Computed values

With r2SCAN meta-GGA, we obtain for Cu$_{2}$SiTeSe$_{2}$ (#44) a volume of 22 Å³/atom.

Calculations on Pt2Sn (I4/mmm) with r2SCAN meta-GGA yield a volume of 19 Å³/atom.

As measured, Ca2SnO4 (Pbam) has a volume of 13.02 Å³/atom (diffraction). With HSE06 hybrid DFT, we obtain for Ca$_{2}$SnO$_{4}$ (calcium orthostannate) (#55) a volume of 13 Å³/atom.

Calculations on BaSrO2 (R-3m) with r2SCAN meta-GGA yield a volume of 19 Å³/atom.

Calculations on TbRhCd$_{2}$ (#63) with r2SCAN+rVV10 yield a volume of 21 Å³/atom.

Calculations on Y$_{3}$Sn$_{6}$N$_{11}$ (#100) with r2SCAN+rVV10 yield a volume of 16 Å³/atom.

With r2SCAN meta-GGA, we obtain for ScPd6Si4 (P-6m2) a volume of 15 Å³/atom.

Calculations on PrCuGe2 (Cmcm) with r2SCAN meta-GGA yield a volume of 20 Å³/atom.

With r2SCAN meta-GGA, we obtain for Ti$_{2}$PdCu$_{2}$ (#71) a volume of 14 Å³/atom.

With r2SCAN+rVV10, we obtain for Sc$_{2}$MgHf (#123) a volume of 23 Å³/atom.

With r2SCAN meta-GGA, we obtain for Ga$_{16}$Sn$_{7}$ReO$_{32}$ (#8) a volume of 15 Å³/atom.

With r2SCAN+rVV10, we obtain for Mg$_{4}$Mo$_{2}$O$_{9}$ (#165) a volume of 10 Å³/atom.

Calculations on TiIn (P4/mmm) with r2SCAN+rVV10 yield a volume of 19 Å³/atom.

With DFT-LDA, we obtain for PbGe$_{7}$ (#215) a volume of 24 Å³/atom.

Calculations on Sc$_{5}$Al$_{2}$Ge$_{2}$ (#62) (spin polarization neglected) with r2SCAN+rVV10 yield a volume of 20 Å³/atom.

Calculations on Hf$_{2}$V$_{3}$Co (#166) with r2SCAN meta-GGA yield a volume of 15 Å³/atom.

With r2SCAN meta-GGA, we obtain for Mg6AgGa3 (P-1) (no spin) a volume of 19 Å³/atom.

Calculations on Na2Pt2As (C2/c) with r2SCAN meta-GGA yield a volume of 20 Å³/atom.

Calculations on LaCdPO (#166) with HSE06 hybrid DFT yield a volume of 20 Å³/atom.

Calculations on CaCo$_{2}$Si$_{2}$ (#139) with r2SCAN+rVV10 yield a volume of 15 Å³/atom.

In the lab, C4N5S3 (P21/c) shows a volume of 13.66 Å³/atom (293 K, diffraction). Calculations on C$_{4}$N$_{5}$S$_{3}$ (#14) with r2SCAN+rVV10 yield a volume of 13 Å³/atom.

With r2SCAN meta-GGA, we obtain for Cd$_{8}$Zn$_{8}$OSe$_{7}$S$_{8}$ (#1) a volume of 23 Å³/atom.

With r2SCAN meta-GGA, we obtain for Gd$_{3}$Co$_{4}$Ge$_{4}$ (#71) a volume of 17 Å³/atom.

Calculations on Ti$_{6}$Cr$_{7}$ (#166) with r2SCAN meta-GGA yield a volume of 14 Å³/atom.